Calculated properties

monoclinic trititanium pentoxide (Ti3O5) (C2/m, No. 12), (100) biaxial strain, ε = +1%; PET-OMat-S (machine-learned potential); average volume per atom: 11.2 Å^3/atom [experimental value: unstrained Ti3O5 (C2/m): volume 10.93 Å³/atom (diffraction)]
rocksalt cadmium sulfide (Fm-3m, No. 225); PBEsol; average volume per atom: 19.7 Å^3/atom [experimental value: CdS (F-43m): volume 24.81 Å³/atom (diffraction)]